Simulation summary

When Ni3O4 spinel (ε_biax = +3% in the (001) plane, all other strains zero) is calculated with PET-OMat-S (machine-learned potential), the lowest optical phonon frequency at Γ (imaginary shown as negative) is 79.86 cm-1. We ran DFT-HSE06 on ordered Ge0.375Si0.625 (P3m1, no. 156) (-3% equibiaxial strain in (0001)) and found that its calculated bandgap energy is 0.65 eV. When AlInGa2O6 (P-3m1) is calculated with SevenNet-l3i5 (machine-learned potential), the bulk modulus K is 185 GPa. We ran vdW-DF-cx on the Nb-Mn-Pb compound NbMnPb (P-62m, no. 189) (remark: doubtful: it includes the strain energy of another functional's geometry) and found that its E_f is 0.48 eV atom⁻¹. We ran GFN1-xTB (tight binding) on TiO2 (titanium oxide) (P3_121, no. 152) (uniaxial strain ∥ [0001]: +0.75%) and found that its average volume per atom is 17.0 Å3/atom. In the lab, unstrained TiO2 (P42/mnm) shows a volume of 10.39 Å³/atom (diffraction). We ran PET-OMat-S (machine-learned potential) on ordered Cd0.5Zn0.5O (R3m, no. 160) (+1% equibiaxial strain in (0001)) and found that its E_strain is 1.373 meV atom⁻¹ and its average in-plane normal stress (+ tensile, − compressive) is 1.509 GPa. When a sheet of WS2 (tungsten sulfide) is calculated with DFT-PBEsol, the lowest optical phonon frequency at Γ (imaginary shown as negative) is 289.9 cm-1. We ran MEAM (force field) on the Co-Fe compound CoFe (P-6m2, no. 187) (-0.5% equibiaxial strain in (0001)) and found that its lowest optical phonon frequency at Γ (imaginary shown as negative) is 148.3 cm-1. We ran SevenNet-0 (machine-learned potential) on the Co-Cu-Al compound CoCuAl (F-43m, no. 216) and found that its longitudinal sound speed in the polycrystalline material is 4.570 km/s, its aggregate shear-wave velocity VS is 1.271 km/s and its Debye characteristic temperature from elastic data is 176.3 K. When K3NiF5 (P4/mbm) is calculated with PBE+U, the magnetic moment is 0.22 μ_B/atom. When ordered PbHf0.5Ti0.5O3 (P4mm, no. 99) is calculated with DFT-r2SCAN, the crystallographic density Dx is 9.094 g/cm3, the ⟨dNN⟩ is 2.049 Å and the cell parameter a is 5.653 Å. When Na8Ti3SnO12 (sodium titanium tin oxide) (C2, no. 5) (pressure: 2 GPa) is calculated with DFT-PBEsol, the average volume per atom is 11.0 Å3/atom. We ran SCAN on TlInClBr (P4mm, no. 99) (uniaxial strain ∥ [001]: -1%) and found that its calculated bandgap energy is 2.00 eV. When Ag3Sb (Pm-3m) (at 20 GPa) is calculated with DFT-PBEsol, the cell parameter a is 4.018 Å, the crystallographic density Dx is 11.40 g/cm3, the ⟨dNN⟩ is 2.841 Å, the minimum first-shell distance around Sb is 2.841 Å, the longest center-to-vertex distance in the Sb coordination polyhedron is 2.841 Å and the dilatation ΔV/V is -12.70 %. Experiment gives Ag3Sb (dyscrasite, Pmm2) at ambient pressure a density of 9.76 g/cm³ (calculated from X-ray cell). When the Re-Ru compound ReRu (Pm-3m, no. 221) is calculated with DFT-PBE, the crystallographic density Dx is 16.28 g/cm3, the ⟨dNN⟩ is 2.670 Å, the cell parameter a is 3.083 Å and the shortest interatomic distance involving Ru is 2.670 Å. When Ga2AlN3 (Cm) (+0.75% biaxial strain in the (001) plane) is calculated with PBE0@PBE, the calculated smallest direct gap is 4.266 eV. Experiment gives Ga2AlN3 (alloy, P63mc) a band gap of 4.09 eV (film, photoluminescence peak).